compound & symmetry & case & method & remark & result & experimental value \\
\hline
In4P3Cl3 & P-1 & -1% biaxial strain in the (001) plane & PBE+D3(BJ) & - & longest distance from Cl to its first shell of neighbours 2.847 Å; strain normal to the (001) plane 0.646 % & - \\
CoNiAl3 & R3m & -3% biaxial strain in the (0001) plane & GGA-PBEsol & - & strain normal to the (0001) plane 3.323 % & - \\
InAl2GaAs3Sb & P1 & P1 order with 54% unlike pairs & GGA-PBEsol & doubtful: it relaxed to a cell whose proportions differ from the given one's by over 8% & energy of formation -0.27 eV per atom & - \\
CsCdCl$_{3}$ & Pm$\bar{3}$m, no. 221 & on the lattice of CsCdBr3 & r²SCAN & - & Poisson's ratio (Hill average) 0.222; longitudinal speed of sound in a polycrystal 2.868 km/s; transverse speed of sound in a polycrystal 1.715 km/s; elastic Debye temperature 174.1 K & - \\
GaAsP$_{2}$S$_{6}$ & R3, no. 146 & on the lattice of GaAsP2Se6 & rVV10 & without LO-TO splitting & top optical phonon 507 cm⁻¹ & - \\
HfSiSe & P4/nmm, no. 129 & +1% biaxial strain in the (001) plane & GGA-PBEsol & - & calculated band gap 0.00 eV & - \\
Ga$_{3}$PAs$_{2}$ & P3m1, no. 156 & on the lattice of In3PAs2 & GFN1-xTB (tight binding) & - & bulk modulus 27 GPa & - \\
NbGeO$_{4}$ & P2/c, no. 13 & - & GGA-PBE & doubtful: it includes the strain energy of another functional's geometry & energy of formation -2.05 eV per atom & - \\
La$_{2}$Co$_{2}$O$_{3}$Se$_{2}$ & I4/mmm, no. 139 & spins alternating (101) planes & GGA-PBE & - & calculated band gap 0.00 eV & La2Co2O3Se2 (I4/mmm): band gap 1.4 eV (powder, optical absorption) \\
RbBr & Pm-3m & +4.5% shear strain between [001] and [110] & GGA-PBE & - & energy relative to the unstrained cell 1.186 meV/atom; shear stress 0.229 GPa & - \\
Ga$_{3}$PAsSb & Imm2, no. 44 & +0.5% biaxial strain in the (001) plane & GGA-PBEsol & - & volume 23.7 Å³ per atom & - \\
Ag$_{3}$Cu$_{3}$Sn$_{2}$ & Pmm2, no. 25 & - & GGA-PBEsol & - & energy of formation 0.03 eV per atom & - \\
Li5AgCl6 & P-3m1 & - & WC & - & calculated band gap 3.24 eV & - \\
GeSiO4 & Cmmm & +1.5% shear strain between [001] and [010] & GW (G₀W₀@PBE) & - & calculated band gap 5.05 eV & - \\
FeSi-type RuSi & - & at 6 GPa & PET-OMat-S (machine-learned potential) & - & lowest optical phonon at the zone centre (negative if imaginary) 129.6 cm⁻¹ & - \\
RuCoNiAl$_{3}$ & P4mm, no. 99 & - & LDA & - & density of states within about 0.2 eV of the Fermi level 0.418 states/eV per atom & - \\
Al$_{3}$PAs$_{2}$ & I$\bar{4}$m2, no. 119 & -2.25% uniaxial strain along [100], other dimensions held & PET-OMat-S (machine-learned potential) & - & energy relative to the unstrained cell 4.941 meV/atom; uniaxial stress, positive in tension -3.182 GPa & - \\
ordered Ge$_{2.5}$Si$_{0.5}$N$_{4}$ & R$\bar{3}$m, no. 166 & -2% biaxial strain in the (10-10) plane & GGA-PBEsol & - & volume 9.4 Å³ per atom & - \\
InGaAlSb$_{3}$ & P3m1, no. 156 & - & LDA & doubtful & shear modulus (Hill average) 25.52 GPa; Young's modulus (Hill average) 65.79 GPa; elastic constant C11 86.91 GPa; elastic constant C12 40.18 GPa; elastic constant C13 27.74 GPa; elastic constant C33 103.2 GPa & - \\
PbTaCSn & P3m1, no. 156 & - & LDA & doubtful: it includes the strain energy of another functional's geometry & energy of formation 0.60 eV per atom & - \\
ordered NbS$_{1.25}$Se$_{0.75}$ & P3m1, no. 156 & +3% biaxial strain in the (0001) plane & LDA & doubtful & density of states within about 0.4 eV of the Fermi level 0.729 states/eV per atom & - \\
ordered Zr$_{0.25}$Hf$_{0.75}$O$_{2}$ & P2/m, no. 10 & - & LDA & - & energy of formation -3.90 eV per atom & - \\
VGeSi & Fdd2, no. 43 & - & r²SCAN & - & density 6.222 g/cm³; mean distance to the nearest neighbour 2.502 Å; lattice constant a 4.637 Å; lattice constant b 8.490 Å; lattice constant c 8.223 Å; mean distance from the V site to its 10 nearest neighbours 2.636 Å & - \\
Hf$_{2}$GeO$_{6}$ & P$\bar{3}$m1, no. 164 & on the lattice of Hf2ZrO6 & GGA-PBE & - & calculated band gap 1.52 eV & - \\
Eu2LaPd4Zn4 & Immm & - & PBE+U & - & volume 20.9 Å³ per atom & - \\
ordered Co$_{3}$As$_{0.5}$P$_{0.5}$ & C2, no. 5 & -1% biaxial strain in the (010) plane & PET-OMat-S (machine-learned potential) & - & energy relative to the unstrained cell 1.747 meV/atom; mean in-plane stress, positive in tension -2.502 GPa & - \\
tetragonal BaTiO3 & P4mm & - & GGA-PBEsol & - & lowest optical phonon at the zone centre (negative if imaginary) -110.1 cm⁻¹; mean electronic relative permittivity 6.280; long-wavelength refractive index (mean over directions) 2.506; birefringence (extraordinary less ordinary index) -0.133 & electronic permittivity 5.3 (tetragonal perovskite, single crystal, ellipsometry), refractive index 2.4 (average index), size of the birefringence 0.064 (single crystal, at 600 nm) \\
Li$_{2}$MoCo$_{3}$O$_{8}$ & Cc, no. 9 & - & PBE+U & - & volume 9.5 Å³ per atom & - \\
ilmenite NaBiO3 & R-3 & - & PBE+D3 & - & volume 15.0 Å³ per atom & volume 14.31 Å³/atom (diffraction) \\
Ta$_{2}$HfSi$_{6}$ & C222, no. 21 & - & LAK & - & density of states within about 0.2 eV of the Fermi level 0.190 states/eV per atom & - \\
Tm$_{4}$NiGa$_{6}$Sn$_{6}$ & Im$\bar{3}$m, no. 229 & - & GGA-PBE & - & energy of formation -0.37 eV per atom & - \\
AgCrTe2 & R3m & - & GGA-PBE & - & net moment 0.75 μB per atom & - \\